Calculated properties

orthorhombic Al3Sr3Ge2 (Cmcm) / r2SCAN / interband contribution to ε_2 at 0.5 eV: 11 / interband contribution to ε_2 at 0.75 eV: 19 / interband contribution to ε_2 at 1 eV: 20 / interband contribution to ε_2 at 1.25 eV: 18 / interband contribution to ε_2 at 1.5 eV: 15 / interband contribution to ε_2 at 2 eV: 15
orthorhombic Ag8GeTe6 (Pmn21) / r²SCAN+rVV10 / cell volume per atom: 25.9 Å³/atom
CoNi9Ge2 (P4/mmm) / r2SCAN / d ln M/d ln V: 0.67 / bulk modulus −V(∂P/∂V): 213 GPa
monoclinic ErNaCl4 (P2/c) / r²SCAN+rVV10 / compression modulus: 25 GPa
monoclinic Al2Au5Ag5 (C2/m) / r2SCAN / average atomic basin volume of silver from Bader analysis: 16.6 Å^3 / average atomic basin volume of gold from Bader analysis: 21.5 Å^3 / average atomic basin volume of aluminum from Bader analysis: 7.2 Å^3
monoclinic Sn2Co2NbTa (Pm) / HSE06 / calculated min. direct gap: 1.53 eV / calculated band-gap energy (incl. SOC): 1.43 eV / calculated direct band gap with SOC: 1.50 eV
orthorhombic Ag5PtLa6 (Cmmm) / r2SCAN / cell volume per atom: 27.1 Å³/atom
trigonal IrNiSrO6 (P312) / r²SCAN+U / modulus of the Ir atomic spin moment with SO coupling: 0.96 μB / modulus of the O atomic spin moment with SO coupling: 0.18 μB
tetragonal ZnAu2Y3 (P4/mmm) / r2SCAN / volume-normalized absorption cross section of a small nanosphere in water (400–700 nm): 25 μm²/μm³ / volume-normalized absorption cross section of a small nanosphere in water (700–1350 nm): 7.4 μm²/μm³
Rb3CaCe2S6 (C2/m) / r²SCAN+rVV10 / unscreened plasma frequency: 0.13 eV / root-mean-square Fermi velocity: 0.11 ×10⁵ m/s / product of resistivity and mean free path: 375 ×10⁻¹⁶ Ω m² / smallest intraband plasma frequency: 0.02 eV / max. plasma freq.: 0.19 eV / electrical resistivity times electron mean free path (ρ·λ) for transport along the best axis: 170 ×10⁻¹⁶ Ω m²
tetragonal YGdNa2O4 (I-4m2) / r2SCAN / shortest Y–O bond length: 2.27 Å / shortest Gd–O bond length: 2.33 Å / shortest Na–O bond length: 2.33 Å
double perovskite tricalcium tungstate / GW (G₀W₀@r²SCAN) / calculated min. direct gap: 5.53 eV / quasiparticle renormalization factor Z at the VBM: 0.75 / QP weight at the CBM: 0.80 / calculated band-gap energy (incl. SOC): 5.22 eV / calculated direct band gap with SOC: 5.44 eV; vs experiment: band gap 3.6 eV (powder, diffuse reflectance)